Calculated properties

When unstrained YFe5 (P6/mmm) is measured, a = 4.87, c = 4.06 Å (diffraction). At the GGA-PBEsol level, hexagonal YFe5 in P6/mmm (ε_biax = -3% in the (0001) plane) shows a lattice constant a of 4.750 Å, a unit-cell edge length c of 3.955 Å, a ρ_calc of 7.911 g/cm^3, a mean nearest-neighbour distance of 2.447 Å, a minimum distance from Fe to its nearest neighbors of 2.375 Å and a maximum first-shell Fe–neighbour separation r_max of 2.406 Å. According to GGA-PBE, tetragonal ordered CdTe0.5Se0.5 in P-4m2 (ε_biax = -3% in the (001) plane) has a lattice constant a of 4.388 Å, a unit-cell edge length c of 6.628 Å, a ρ_calc of 5.613 g/cm^3, a mean nearest-neighbour distance of 2.719 Å, a minimum distance from Te to its nearest neighbors of 2.815 Å and a maximum first-shell Te–neighbour separation r_max of 2.815 Å. At the LDA level, rhombohedral ordered In0.5GaAl0.5S3 in R3 shows a lattice constant a of 6.166 Å, a unit-cell edge length c of 16.63 Å, a ρ_calc of 4.308 g/cm^3 and a mean nearest-neighbour distance of 2.382 Å. At the GGA-PBEsol level, monoclinic Zr2TiN3 in P2_1/m shows a lattice constant a of 5.446 Å, a cell length b of 3.149 Å, a unit-cell edge length c of 7.696 Å, a ρ_calc of 6.852 g/cm^3, a mean nearest-neighbour distance of 2.181 Å and a β (conventional cell) of 90.05 deg. At the GGA-PBE level, La2MnFeO6 in Fm-3m shows a lattice constant a of 7.780 Å, a ρ_calc of 6.834 g/cm^3 and a mean nearest-neighbour distance of 2.085 Å. According to GGA-PBEsol, WMo2N3 in C2/m has a lattice constant a of 14.71 Å, a cell length b of 2.826 Å, a unit-cell edge length c of 5.676 Å, a ρ_calc of 11.76 g/cm^3, a mean nearest-neighbour distance of 2.155 Å and a β (conventional cell) of 90.03 deg. At the GGA-PBE level, trigonal Cr5Te8 in P-3m1 (ε_biax = +1% in the (0001) plane) shows a lattice constant a of 7.971 Å, a unit-cell edge length c of 6.107 Å, a ρ_calc of 6.330 g/cm^3, a mean nearest-neighbour distance of 2.744 Å, a minimum distance from Cr to its nearest neighbors of 2.727 Å and a maximum first-shell Cr–neighbour separation r_max of 3.053 Å. According to GGA-PBEsol, NaLiS2 in P3m1 (+1% biaxial strain in the (0001) plane) has a lattice constant a of 4.263 Å, a unit-cell edge length c of 9.807 Å, a ρ_calc of 2.024 g/cm^3, a mean nearest-neighbour distance of 2.453 Å, a minimum distance from Na to its nearest neighbors of 2.688 Å and a maximum first-shell Na–neighbour separation r_max of 2.877 Å. Experiment gives Pt2Si3 (P63/mmc) a = 3.841, c = 11.924 Å (film, X-ray diffraction). According to GGA-PBE, hexagonal Pt2Si3 in P6_3/mmc has a lattice constant a of 3.940 Å, a unit-cell edge length c of 12.10 Å, a ρ_calc of 9.685 g/cm^3, a mean nearest-neighbour distance of 2.478 Å, a minimum distance from Pt to its nearest neighbors of 2.433 Å and a maximum first-shell Pt–neighbour separation r_max of 2.737 Å. Measurements on ScMn4Al8 (I4/mmm) find a = 8.773, c = 5.063 Å (diffraction). At the GGA-PBE level, ScMn4Al8 in I4/mmm shows a lattice constant a of 8.733 Å and a unit-cell edge length c of 4.992 Å. According to PBE+D3(BJ), trigonal ordered MoS1.25Se0.25Te0.5 in P3m1 (under an applied pressure of 1 GPa) has a lattice constant a of 3.237 Å, a unit-cell edge length c of 24.70 Å, a ρ_calc of 6.505 g/cm^3, a mean nearest-neighbour distance of 2.464 Å, a minimum distance from Se to its nearest neighbors of 2.524 Å and a maximum first-shell Se–neighbour separation r_max of 2.524 Å. Experimentally, CeO2 (Fm-3m) has a = 5.407 Å (298 K, diffraction) and a density of 7.211 g/cm³ (cubic). At the GGA-PBEsol level, ceria (CeO2) in Fm-3m shows a lattice constant a of 5.398 Å, a ρ_calc of 7.269 g/cm^3, a mean nearest-neighbour distance of 2.337 Å and a shortest Ce nearest-neighbor distance of 2.337 Å. At the r²SCAN level, tetragonal SrAl2ZrO6 in P4/mmm (under an applied pressure of 4 GPa) shows a lattice constant a of 3.663 Å, a unit-cell edge length c of 7.331 Å, a ρ_calc of 5.551 g/cm^3, a mean nearest-neighbour distance of 1.969 Å, a minimum distance from Al to its nearest neighbors of 1.811 Å and a maximum first-shell Al–neighbour separation r_max of 1.854 Å. At the PBE+D3(BJ) level, NaSbCl2I2 in P3m1 (at 3 GPa) shows a lattice constant a of 4.625 Å, a unit-cell edge length c of 8.691 Å, a ρ_calc of 4.841 g/cm^3 and a mean nearest-neighbour distance of 2.876 Å. Measurements on LaNi2 (Fd-3m) find a = 7.34 Å (C15). At the GGA-PBE level, C15 LaNi2 in Fd-3m shows a lattice constant a of 7.376 Å, a ρ_calc of 8.486 g/cm^3, a mean nearest-neighbour distance of 2.758 Å, a minimum distance from La to its nearest neighbors of 3.058 Å and a maximum first-shell La–neighbour separation r_max of 3.194 Å. At the GGA-PBEsol level, BaPbTi2S6 in P4/mmm shows a lattice constant a of 4.740 Å, a unit-cell edge length c of 9.435 Å, a ρ_calc of 4.955 g/cm^3 and a mean nearest-neighbour distance of 2.553 Å. According to GGA-PBE, tetragonal PrNi10Ge2 in P4/nmm has a lattice constant a of 8.329 Å and a unit-cell edge length c of 4.778 Å. As measured, FeSe2 (Pnnm) has a = 4.804, b = 5.784, c = 3.586 Å (diffraction, on the paper's own axes). As measured, unstrained FeSe2 (ferroselite, Pnnm) has a density of 7.134 g/cm³ (298 K, X-ray cell volume). According to GGA-PBE, marcasite-type iron diselenide in Pnnm (ε_biax = +1% in the (010) plane) has a lattice constant a of 4.857 Å, a cell length b of 5.771 Å, a unit-cell edge length c of 3.642 Å, a ρ_calc of 6.956 g/cm^3, a mean nearest-neighbour distance of 2.375 Å and a minimum distance from Se to its nearest neighbors of 2.375 Å. At the GGA-PBEsol level, monoclinic ordered Au2PbP1.5Sb0.5 in Cm (-2% [100] uniaxial strain) shows a lattice constant a of 11.38 Å, a cell length b of 3.391 Å, a unit-cell edge length c of 11.74 Å, a ρ_calc of 10.39 g/cm^3, a mean nearest-neighbour distance of 2.422 Å and a minimum distance from Au to its nearest neighbors of 2.276 Å. Experiment gives TiO2 (rutile, P42/mnm) at ambient pressure a density of 4.25 g/cm³ (from X-ray cell). According to GGA-PBE, cubic titanium dioxide in Fd-3m (under an applied pressure of 4.5 GPa) has a lattice constant a of 8.278 Å, a ρ_calc of 1.871 g/cm^3, a mean nearest-neighbour distance of 1.792 Å and a shortest Ti nearest-neighbor distance of 1.792 Å. According to r²SCAN, monoclinic Ni3Sn2Bi2 in C2/m has a lattice constant a of 12.49 Å, a cell length b of 4.103 Å, a unit-cell edge length c of 5.473 Å, a ρ_calc of 10.21 g/cm^3, a mean nearest-neighbour distance of 2.644 Å and a β (conventional cell) of 105.4 deg. At the GGA-PBEsol level, hexagonal Mn2PtNiSb2 in P-62m shows a lattice constant a of 6.675 Å, a unit-cell edge length c of 7.815 Å, a ρ_calc of 10.03 g/cm^3 and a mean nearest-neighbour distance of 2.600 Å. According to r2SCAN+D3(BJ), hexagonal WReS2Se2 in P-6m2 has a lattice constant a of 3.188 Å, a unit-cell edge length c of 12.83 Å, a ρ_calc of 8.702 g/cm^3, a mean nearest-neighbour distance of 2.466 Å, a minimum distance from W to its nearest neighbors of 2.411 Å and a maximum first-shell W–neighbour separation r_max of 2.411 Å. According to GGA-PBEsol, SnWO5 in Pm has a lattice constant a of 3.795 Å, a cell length b of 3.777 Å, a unit-cell edge length c of 6.730 Å, a ρ_calc of 6.650 g/cm^3, a mean nearest-neighbour distance of 1.897 Å and a β (conventional cell) of 98.04 deg.